* LuYO2Cl2 (P4mm): r2SCAN meta-GGA V/N 16.5 Å^3/atom
* ZrYN2 (No. 141): r2SCAN meta-GGA V/N 13.2 Å^3/atom
* GaSrLiH6 (No. 163): r2SCAN+rVV10 V/N 11.3 Å^3/atom
* Bi2GeTe3 (No. 123): r2SCAN+D4 V/N 32.3 Å^3/atom
* LaPd2B2C (I4/mmm): r2SCAN meta-GGA V/N 13.4 Å^3/atom
* o-MAX AlMo2ScC2: r2SCAN meta-GGA V/N 12.7 Å^3/atom
* AgBiO3 (R-3c): r2SCAN meta-GGA V/N 13.6 Å^3/atom; vs experiment: AgBiO3 (R-3): volume = 14.81 Å³/atom (diffraction)
* AlCsTe2 (No. 15): r2SCAN+rVV10 V/N 40.0 Å^3/atom
* K3LiAu2P2 (C2/m): r2SCAN+rVV10 V/N 25.3 Å^3/atom
* ZnBeMo (No. 74): DFT (PBE) V/N 12.2 Å^3/atom
* Ga2O2Se (No. 36): r2SCAN+D4 V/N 16.4 Å^3/atom
* NiLi2H5 (No. 123): DFT (PBEsol) V/N 7.8 Å^3/atom
* Ba4CdSi6 (P-6m2): DFT (PBE) V/N 29.1 Å^3/atom
* KSe (No. 176): r2SCAN meta-GGA V/N 33.8 Å^3/atom
* AuK2CsO2 (No. 58): r2SCAN meta-GGA V/N 24.6 Å^3/atom; vs experiment: AuK2CsO2 (Pnma): volume = 23.91 Å³/atom (diffraction)
* PbYLi (No. 186), no spin: r2SCAN meta-GGA V/N 23.9 Å^3/atom
* OsIrBeB2 (P4/nmm): r2SCAN meta-GGA V/N 9.8 Å^3/atom
* GaCdLi (No. 191): r2SCAN meta-GGA V/N 19.0 Å^3/atom
* Ba2Mn2SbPF2 (P4mm): r2SCAN meta-GGA V/N 22.7 Å^3/atom
* Zr3CdAl (Cmcm): r2SCAN meta-GGA V/N 20.9 Å^3/atom
* Ti2MgCaO6 (No. 105): r2SCAN meta-GGA V/N 10.5 Å^3/atom
* AuLiK4 (No. 129), no spin: r2SCAN meta-GGA V/N 54.4 Å^3/atom
* Cr2CsNS2 (No. 25): r2SCAN+rVV10 V/N 18.9 Å^3/atom
* CuDyOSe (No. 129): r2SCAN meta-GGA V/N 16.3 Å^3/atom